Calculated properties

We ran r²SCAN on ordered In0.75Al0.25As in R3m and found that its volume is 27.0 Å³ per atom. We ran r²SCAN on Ba3Au2Zn2As4 in P-3m1 (-1.5% strain applied along the [1-100] axis) and found that its volume is 26.1 Å³ per atom. We ran PET-OMAD-S (machine-learned potential) on TaVNi6 in Cmmm (+2% strain applied along the [100] axis) and found that its volume is 11.5 Å³ per atom. When BeCuAuSiSe4 in I-4 is calculated with HSE, the volume is 21.0 Å³ per atom. As measured, FeVO4 (Cmcm) has a volume of 11.86 Å³/atom (diffraction). When FeVO4 in F222 is calculated with r2SCAN+rVV10, the volume is 10.8 Å³ per atom. We ran HSE12s on Au3Si in P6_3/mmc and found that its volume is 17.1 Å³ per atom. We ran GGA-PBEsol on ZnSnF6 in R-3 and found that its volume is 11.3 Å³ per atom. When Al3B4N7 in R3m (pressure: 10 GPa) is calculated with PET-OMat-S (machine-learned potential), the volume is 7.7 Å³ per atom.